Volume: theory against experiment

fluornatrocoulsellite (Na3CaMg3AlF14). Calculations give 11.77 Å³/atom with DFT (r2SCAN). In the lab it is 11.84 Å³/atom (diffraction).

HoAu3 (Pmmn). Calculations give 18.87 Å³/atom with DFT (PBEsol), 19.6 Å³/atom with hybrid DFT (HSE06), 19.96 Å³/atom with DFT (PBE), 18.3 Å³/atom with DFT (LDA) and 19.59 Å³/atom with PBE0. Measurements give 19.13 Å³/atom (diffraction).

C6H11BrN2O (P-1). Calculations give 9.47 Å³/atom with r2SCAN+rVV10. In the lab it is 9.96 Å³/atom (133 K, diffraction).

Dy5Ga3 (I4/mcm). Calculations give 25.41 Å³/atom with DFT (r2SCAN). Experiment gives 25.57 Å³/atom (diffraction).

C26H10N4S4 (P-1). Calculations give 11.88 Å³/atom with SevenNet-0+D3(BJ) (machine-learned potential), 11.52 Å³/atom with r2SCAN+rVV10, 11.62 Å³/atom with rVV10 and 11.63 Å³/atom with r2SCAN+D3(BJ). Experiment gives 12.22 Å³/atom (298 K, diffraction).

Tm2O3 (Ia-3). Calculations give 14 Å³/atom with DFT (r2SCAN) and 14.02 Å³/atom with hybrid DFT (HSE06). Experiment gives 14.43 Å³/atom (diffraction).

In2BP3O12 (P63/m). Calculations give 13.14 Å³/atom with DFT (PBE), 12.25 Å³/atom with DFT (LDA), 12.8 Å³/atom with hybrid DFT (HSE06), 12.81 Å³/atom with PBE0 and 12.7 Å³/atom with DFT (PBEsol). Experiment gives 12.42 Å³/atom (293 K, diffraction).

C6H14CuN2O5 (C2/c). Calculations give 8.17 Å³/atom with r2SCAN+rVV10. Experiment gives 8.56 Å³/atom (193 K, diffraction).